1. Mn5SrBr12 in C2/m: r2SCAN+U+rVV10 (remark: the magnetic order is undecided) largest site-resolved magnetic moment 4.59 μ_B, saturation magnetization 0.11 T, energy change from FM to the most stable non-FM ordering -1 meV per magnetic atom
2. barium zinc tungstate in Fm-3m: r2SCAN+U enthalpy of formation -2.70 eV per atom
3. GdTaO4 in P2/c: HSE06 hybrid DFT enthalpy of formation -3.35 eV per atom
4. CoFeB2 in P2_1/m: r2SCAN+DMFT at 600 K with a fixed double counting (remark: with mostly assumed scattering) κ_el (DMFT, PM phase, T = 600 K) 10.5 W/m-K
5. ordered Mg0.25Cd0.75S in P-43m: HSEsol static dielectric constant κ 7.9
6. pyroxene-type GaBiO3: HSE06 hybrid DFT electron complexity factor (HSE06) 1, effective mass m* of electrons along the axis of smallest mass from the HSE06 hybrid functional 0.36 m_e, effective mass m* of electrons along the axis of largest mass from the HSE06 hybrid functional 0.42 m_e, minimum same-k energy spacing from the lowest conduction band to the next near the conduction band minimum in HSE06 1.47 eV, assured Fermi surface complexity factor for electrons from HSE06 1, assured m*_DOS,e (HSE06) 0.38 m_e
7. YNi2B2C in I4/mmm: r2SCAN meta-GGA total magnetic moment per atom 0.00 μB/atom
8. Cu5As in Cmmm: r2SCAN+rVV10 bandwidth of hyperbolic dispersion 0.00 eV, C* value in CIELAB colour space 4, L* colour parameter 79, red–green coordinate a* 2, b* (yellowness/blueness) 3, lowest principal plasma energy 6.43 eV
9. Ir2Rh7 in P-31m: vdW-DF-cx total magnetic moment per atom 0.00 μB/atom
10. Cd4TeS3 in I-42m, temperature: 300, bands: hse06, carriers: electrons, doping: 19: r2SCAN's bands fitted to HSE06's (with spin-orbit coupling) SOC-included HSE06 gap of the input bands 1.71 eV
11. MnGe in P213, (100) surface: r2SCAN meta-GGA specific surface energy 1.01 J/m^2
12. Zr2HfSi2(111) in P4/mbm: r2SCAN meta-GGA WF 4.08 eV
13. Ag2GeSeS2 in Cc, (100) surface: r2SCAN meta-GGA specific surface energy 0.15 J/m^2
14. Ba3In2O6 in I4/mmm: DD-r2SCANH with spin-orbit coupling calculated VBM–CBM gap 2.98 eV [experiment: band gap = 2.8 eV (tetragonal, powder)]
15. CaAlGe2 in P-3m1: r2SCAN meta-GGA bandwidth of hyperbolic dispersion 0.00 eV, C* value in CIELAB colour space 3, L* colour parameter 73.6, red–green coordinate a* 0.00, b* (yellowness/blueness) -3, lowest principal plasma energy 1.22 eV
16. V2CeCaO8 in I-4m2: HSE06 hybrid DFT mean atomic volume 13.6 Å3/atom
17. IrNb5(110) in Cmmm: r2SCAN meta-GGA specific surface energy 2.71 J/m^2
18. Zn4Ca2Sr in Immm: the RPA on formation and cohesion (on r2SCAN's orbitals) compound formation energy from RPA total energies -0.20 eV per atom, RPA cohesive energy 1.49 eV per atom
19. GaCdAgTe3 in Cm: r2SCAN meta-GGA lattice contribution to the thermal conductivity at 300 K, maximized over direction (Boltzmann equation, r2SCAN functional) 2.22 W/m-K
20. TiZrN in Pmmn: r2SCAN meta-GGA theoretical density 5.86 g/cm³, signed distance to the hull of all other phases (positive above) 73 meV atom⁻¹, cohesive energy per atom 6.40 eV per atom, density of states at the Fermi level 0.61 per eV per atom
21. WSrN3 in P1: r2SCAN+rVV10 bulk modulus K 116 GPa
22. Y3CBi in Pm-3m: r2SCAN+rVV10 total magnetic moment per atom 0.00 μB/atom
23. ordered Mg0.2Zn0.8O in Cmc2_1: an optimally tuned hybrid with spin-orbit coupling calculated VBM–CBM gap 4.10 eV [experiment: Mg0.2Zn0.8O (wurtzite, P63mc): band gap = 3.58 eV (film, 300 K, UV-Vis transmittance and reflectance)]
24. Ho3S4(010) in Cmmm: r2SCAN meta-GGA specific surface energy 0.65 J/m^2
25. Ga5CuTe8 in P-42m: r2SCAN meta-GGA bulk modulus K 36 GPa
26. boron subphosphide(10-14) in R-3m: r2SCAN meta-GGA specific surface energy 3.33 J/m^2
27. Ba3Mn2RuO9 in Cm: r2SCAN+U mean atomic volume 13.6 Å3/atom
28. tetragonal hafnium(IV) fluoride: r2SCAN0 calculated VBM–CBM gap 9.57 eV
29. Mn5SiB2 in I4/mcm: r2SCAN meta-GGA fraction of incident solar radiation absorbed by a flat surface 43 %, T_vis (daylight, 200 nm thick film) 0.00 %, plasmonic figure of merit −ε′/ε″ at 555 nm 0.15, optical reflectivity at a wavelength of 555 nm 56 %, variation of reflectance R with polarisation at 555 nm 3 points
30. LuYO3 in P63/mmc: HSE06, with r2SCAN's spin-orbit correction calculated photodiode band gap 4.72 eV
31. V2TiC2 in R-3m, spin-orbit: if heavy: r2SCAN meta-GGA 300 K resistivity of 8-nm-wide square nanowires from r2SCAN, corrected for spin-orbit interaction where applicable 40.1 uOhm cm
32. InZn2NaTe4 in I-4, temperature: 300: r2SCAN meta-GGA lattice thermal conductivity κ_L in the c direction at 300 K from the phonon BTE with the r2SCAN functional 2.06 W/m-K